DFT results

Within DFT-PBEsol, CuMn4V5 (P4/mmm) is found to have an average volume per atom of 11.6 Å^3/atom.
In the lab, NbGaO4 (C2) shows a volume of 12.59 Å³/atom (diffraction). NbGaO4 (Cmmm) was studied in DFT (LDA), where its average volume per atom equals 10.6 Å^3/atom.
O3-NiLiO2 was studied in DFT-r2SCAN, where its average volume per atom equals 8.3 Å^3/atom.
Within LAK, InCuPdZr (F-43m) is found to have an average volume per atom of 18.1 Å^3/atom.
Within SCAN, ordered Hf0.5Zr0.5Si (P4/mmm) ([100] axis strained uniaxially by +1%) is found to have an average volume per atom of 19.2 Å^3/atom.
SnPb5Se6 (P-3m1) ([0001] axis strained uniaxially by +2%) was studied in DFT-HSE06, where its average volume per atom equals 29.2 Å^3/atom.
Experiment gives C11H7N (P21) a volume of 10.20 Å³/atom (100 K, diffraction). Within PET-MAD-S 1.6+D3(BJ) (machine-learned potential), C11H7N (P21) is found to have an average volume per atom of 10.0 Å^3/atom.
Within DFT-r2SCAN, Nb6MoCo5 (Immm) is found to have an average volume per atom of 15.0 Å^3/atom.
As2SO2 (C2) (ε_biax = +1.5% in the (001) plane) was studied in HSE06+D3, where its average volume per atom equals 20.8 Å^3/atom.
Experimentally, BaFI (P4/nmm) has a volume of 28.74 Å³/atom (diffraction). matlockite-type BaFI (P4/nmm) was studied in optB88-vdW, where its average volume per atom equals 29.7 Å^3/atom.
Within DFT-r2SCAN, Ir2NiSe4 (C2/m) is found to have an average volume per atom of 18.3 Å^3/atom.
Experimentally, unstrained C5H8F4N2O (C2/c) has a volume of 9.04 Å³/atom (93 K, diffraction). Within r2SCAN+D3(BJ), C5H8F4N2O (C2/c) (ε_biax = +0.75% in the (001) plane) is found to have an average volume per atom of 8.7 Å^3/atom.
ordered Pb2ZnS1.5Te1.5 (P3m1) (P = 3 GPa) was studied in DFT-r2SCAN, where its average volume per atom equals 31.8 Å^3/atom.
Pd4In (Imma) was studied in HSE03, where its average volume per atom equals 16.0 Å^3/atom.
MgPb4S2Se3 (R-3m) was studied in DFT-PBEsol, where its average volume per atom equals 25.7 Å^3/atom.
Within DFT-HSE06, ordered In0.5Ga0.5P0.5As0.5 (Pmm2) is found to have an average volume per atom of 24.2 Å^3/atom.
CdBa2Sb2 (Cmc21) was studied in DFT-r2SCAN, where its average volume per atom equals 38.5 Å^3/atom.
ordered In0.125Ga0.625Al0.25P0.25As0.75 (Fmm2) was studied in PET-OMat-S (machine-learned potential), where its average volume per atom equals 23.7 Å^3/atom.
C7H7NO2Te4 (P21/c) was studied in rVV10, where its average volume per atom equals 14.6 Å^3/atom.
Li7Rh (Fm-3m) was studied in PET-OMat-S (machine-learned potential), where its average volume per atom equals 15.6 Å^3/atom.
C14 Os2Y (P63/mmc) was studied in DFT-r2SCAN, where its average volume per atom equals 17.9 Å^3/atom.
Ir3Si2 (P-3m1) was studied in DFT-PBEsol, where its average volume per atom equals 14.0 Å^3/atom.
Sc4AsTeSeS (Imma) (Imma configuration, 100% heteroatomic pairs) was studied in DFT (LDA), where its average volume per atom equals 19.5 Å^3/atom.
WHfN2 (P-6) (ε_biax = +1.6% in the (10-10) plane) was studied in DFT-r2SCAN, where its average volume per atom equals 11.7 Å^3/atom.
Within DFT-PBEsol, ordered Co3Al2.5Ga1.5 (Pm) (Pm configuration, 42% heteroatomic pairs) is found to have an average volume per atom of 12.6 Å^3/atom.
Experimentally, CoPb2TeO6 (Fm-3m) has a volume of 12.82 Å³/atom (diffraction). Within DFT-PBEsol, CoPb2TeO6 (R-3) is found to have an average volume per atom of 12.7 Å^3/atom.
Within DFT-PBEsol, Pb2Sn2MgS5 (R3m) is found to have an average volume per atom of 23.3 Å^3/atom.
Experiment gives MnO (Fm-3m) a volume of 10.99 Å³/atom (diffraction). MnO (Cm) was studied in PET-OMat-S (machine-learned potential) (remark: doubtful), where its average volume per atom equals 14.3 Å^3/atom.
CuLi4Cl5 (R3m) was studied in DFT-PBEsol, where its average volume per atom equals 19.6 Å^3/atom.
Cu3Ni4 (I4/mmm) (ε_biax = -1.5% in the (001) plane) was studied in DFT-r2SCAN, where its average volume per atom equals 10.8 Å^3/atom.
In2AlCu3Y3 (Ama2) was studied in DFT-PBEsol, where its average volume per atom equals 19.7 Å^3/atom.
Within PET-OMat-S (machine-learned potential), AlNi4Y2Si3 (P-4m2) (ε_biax = +1.6% in the (001) plane) is found to have an average volume per atom of 15.4 Å^3/atom.